Calculated properties

SrCaTi2O6 [I-42m, #121], +1% uniaxial strain along [110] | CHGNet 0.3.0 (machine-learned potential) | average volume per atom: 12 Å³/atom
In2Ga2Sb3As [Pmm2, #25] | DFT-PBEsol | average volume per atom: 30 Å³/atom
YTe [P-6m2, #187] | PET-OMAD-S (machine-learned potential) | average volume per atom: 28 Å³/atom; vs lab value: YTe (Fm-3m): volume = 28.57 Å³/atom (diffraction)
Ba4CdO5 [I4/mmm, #139] | WC | average volume per atom: 19 Å³/atom
In3GaS6 [R3, #146], -1.5% biaxial strain in the (0001) plane | DFT-PBEsol | average volume per atom: 21 Å³/atom
Ag5NiSn2 [Pm, #6], +3.6% biaxial strain in the (100) plane | DFT-PBEsol | average volume per atom: 18 Å³/atom
NaAsF6 [R-3, #148] | DFT-PBEsol | average volume per atom: 14 Å³/atom
GdCo2Si2 [I4/mmm], +1.2% uniaxial strain along [001] | MACE-MPA-0 (machine-learned potential) | average volume per atom: 15 Å³/atom
Zn2SnGeO6 [R3, #146], at 8 GPa | rigid-ion Morse (force field) | average volume per atom: 10 Å³/atom
Ga3SbS4 [I4/mmm, #139], -3% biaxial strain in the (001) plane | DFT-PBE | average volume per atom: 20 Å³/atom
In4Ga4SSe7 [P3m1] | r2SCAN+D3(BJ) | average volume per atom: 27 Å³/atom
Ba3GeTe4 [Pm-3m] | MACE-MPA-0 (machine-learned potential) | average volume per atom: 41 Å³/atom
Hg2SSe [P3m1, #156], +1.2% biaxial strain in the (0001) plane | Stillinger-Weber (force field) | average volume per atom: 27 Å³/atom
TaNbSb2 [Imm2] | DFT-PBE | average volume per atom: 22 Å³/atom
wurtzite AlSb, +2.25% biaxial strain in the (0001) plane | DFT (LDA) | average volume per atom: 30 Å³/atom; vs lab value: unstrained AlSb (F-43m): volume = 28.86 Å³/atom (diffraction)
Au5Pd3Sn8 [P-3m1, #164] | DFT-PBEsol | average volume per atom: 21 Å³/atom
In5Ga3O12 [P1], +1% biaxial strain in the (001) plane | DFT-PBE | average volume per atom: 12 Å³/atom
Na6SbBi [P-6m2, #187] | DFT-PBE | average volume per atom: 31 Å³/atom
Na2TaNbO6 [P4/mmm, #123] | DFT (LDA) | average volume per atom: 12 Å³/atom
SiC [Pmma, #51], at 2 GPa | DFT-r2SCAN | average volume per atom: 11 Å³/atom; vs lab value: SiC (R3m) at ambient pressure: volume = 10.36 Å³/atom (diffraction)
Sr2HfPbO6 [P4/mmm, #123] | vdW-DF-C09 | average volume per atom: 15 Å³/atom
TaW2N3 [P-6m2, #187], +2% uniaxial strain along [0001] | CHGNet 0.3.0 (machine-learned potential) | average volume per atom: 11 Å³/atom
CoCu2Ti [P4mm, #99] | EAM (force field) (remark: doubtful: it relaxed to a cell whose proportions differ from the given one's by over 8%) | average volume per atom: 13 Å³/atom
BaSrZr2O6 [Amm2] | MACE-MPA-0 (machine-learned potential) | average volume per atom: 15 Å³/atom